Computed values

When alpha-quartz silicon dioxide is calculated with PBE, the isotropic shear modulus μ (Hill approximation) is 44.05 GPa, the polycrystalline Young's modulus (Hill) is 94.50 GPa, the C11 is 83.50 GPa, the C12 is 6.17 GPa and the C13 is 13.79 GPa. Measurements on it find a shear modulus of 44.3 GPa (295 K, Voigt-Reuss-Hill average of measured elastic constants), a Young's modulus of 76 GPa (quartz, single crystal, whisker, along whisker axis), a C11 of 86.74 GPa (α-quartz, 298 K, constant electric field), a C12 of 7.04 GPa (α-quartz, single crystal, constant electric field) and a C13 of 12 GPa (α-quartz, single crystal, 293 K, ultrasonic).
We ran PET-OMat-S (machine-learned potential) on NiFe2 (Fm-3m, no. 225) and found that its isotropic shear modulus μ (Hill approximation) is 2.00 GPa, its polycrystalline Young's modulus (Hill) is 5.96 GPa, its C11 is 125.1 GPa, its C12 is 119.1 GPa and its C44 is 1.51 GPa.
We ran MEAM (force field) on MnFeNi6 (Fm-3m, no. 225) and found that its isotropic shear modulus μ (Hill approximation) is 75.19 GPa, its polycrystalline Young's modulus (Hill) is 197.8 GPa, its C11 is 243.1 GPa, its C12 is 145.9 GPa, its C44 is 100.7 GPa and its νH is 0.315.
When rock-salt titanium mononitride is calculated with GFN1-xTB (tight binding), the isotropic shear modulus μ (Hill approximation) is 102.7 GPa, the polycrystalline Young's modulus (Hill) is 269.0 GPa, the C11 is 372.9 GPa, the C12 is 167.1 GPa, the C44 is 102.5 GPa and the νH is 0.310. Experimentally, TiN (Fm-3m) has a shear modulus of 173 GPa (Brillouin scattering), a Young's modulus of 440 GPa, a C11 of 625 GPa (cubic), a C12 of 171 GPa (cubic), a C44 of 163 GPa (cubic) and a Poisson's ratio of 0.222 (ceramic, hot isostatically pressed at 180 MPa, about 99.3% dense, vibrating discs).
We ran SevenNet-l3i5 (machine-learned potential) on ZnSnO3 (R32) (started as R32) and found that its isotropic shear modulus μ (Hill approximation) is 48.60 GPa, its polycrystalline Young's modulus (Hill) is 131.7 GPa, its C11 is 241.8 GPa, its C12 is 136.6 GPa, its C13 is 95.24 GPa and its C33 is 227.7 GPa.
When Cs5RbI6 (P2/m, no. 10) is calculated with PET-MAD-S 1.6 (machine-learned potential), the isotropic shear modulus μ (Hill approximation) is 7.97 GPa and the polycrystalline Young's modulus (Hill) is 19.61 GPa.
We ran PET-MAD-S 1.6 (machine-learned potential) on Hf2MoCN2 (P3m1, no. 156) and found that its isotropic shear modulus μ (Hill approximation) is 117.5 GPa, its polycrystalline Young's modulus (Hill) is 300.9 GPa, its C11 is 394.6 GPa, its C12 is 156.4 GPa, its C13 is 147.7 GPa and its C33 is 359.3 GPa.
When potassium hexahydridoplatinate (K2PtH6) (Fm-3m, no. 225) is calculated with vdW-DF, the isotropic shear modulus μ (Hill approximation) is 9.53 GPa, the polycrystalline Young's modulus (Hill) is 24.14 GPa, the C11 is 29.11 GPa, the C12 is 11.29 GPa and the C44 is 9.97 GPa.
When PbCdSeTe (R3m, no. 160) is calculated with PET-OMat-S (machine-learned potential), the isotropic shear modulus μ (Hill approximation) is 15.31 GPa, the polycrystalline Young's modulus (Hill) is 41.28 GPa, the C11 is 67.45 GPa, the C12 is 36.30 GPa, the C13 is 34.91 GPa and the C33 is 61.87 GPa.
When rhombohedral caesium germanium chloride (R3m, no. 160) (on the lattice of CsGeBr3) is calculated with MACE-MPA-0 (machine-learned potential), the isotropic shear modulus μ (Hill approximation) is 3.43 GPa, the polycrystalline Young's modulus (Hill) is 8.47 GPa, the C11 is 10.34 GPa, the C12 is 2.69 GPa, the C13 is 3.28 GPa and the C33 is 9.09 GPa.
When Ti7Cu3Al4 (P4mm, no. 99) is calculated with EAM (force field), the isotropic shear modulus μ (Hill approximation) is 26.90 GPa, the polycrystalline Young's modulus (Hill) is 72.81 GPa, the C11 is 123.3 GPa, the C12 is 51.06 GPa, the C13 is 75.86 GPa and the C33 is 92.56 GPa.
When 2H-WSe2 (P63/mmc) is calculated with rev-vdW-DF2, the isotropic shear modulus μ (Hill approximation) is 37.75 GPa, the polycrystalline Young's modulus (Hill) is 90.71 GPa, the C11 is 191.6 GPa, the C12 is 38.11 GPa and the C13 is 11.50 GPa. In experiments on WSe2 (P63/mmc), the Young's modulus is 258.6 GPa (monolayer).
When YInGa2O6 (R3, no. 146) is calculated with PBEsol, the isotropic shear modulus μ (Hill approximation) is 66.90 GPa, the polycrystalline Young's modulus (Hill) is 178.2 GPa, the C11 is 301.6 GPa, the C12 is 162.4 GPa and the C13 is 117.7 GPa.
When nevskite (BiSe) (P-3m1) is calculated with PBE+D3(BJ), the isotropic shear modulus μ (Hill approximation) is 22.09 GPa, the polycrystalline Young's modulus (Hill) is 56.38 GPa, the C11 is 81.23 GPa, the C12 is 29.48 GPa, the C13 is 29.70 GPa and the C33 is 48.89 GPa.
We ran SevenNet-l3i5 (machine-learned potential) on cubic rubidium nickel fluoride (Pm-3m, no. 221) and found that its isotropic shear modulus μ (Hill approximation) is 42.14 GPa, its polycrystalline Young's modulus (Hill) is 108.0 GPa, its ω_max(Γ) of the simulation cell is 468.7 cm-1, its νH is 0.281, its longitudinal wave speed cL in a polycrystal is 5.415 km/s and its polycrystalline shear wave velocity is 2.986 km/s.
When ordered Ga0.5Al0.5As (P3m1, no. 156) (on the lattice of GaAlP2) is calculated with PET-MAD-S 1.6 (machine-learned potential), the isotropic shear modulus μ (Hill approximation) is 40.94 GPa, the polycrystalline Young's modulus (Hill) is 109.5 GPa, the C11 is 172.9 GPa, the C12 is 88.63 GPa, the C13 is 70.85 GPa and the C33 is 207.5 GPa.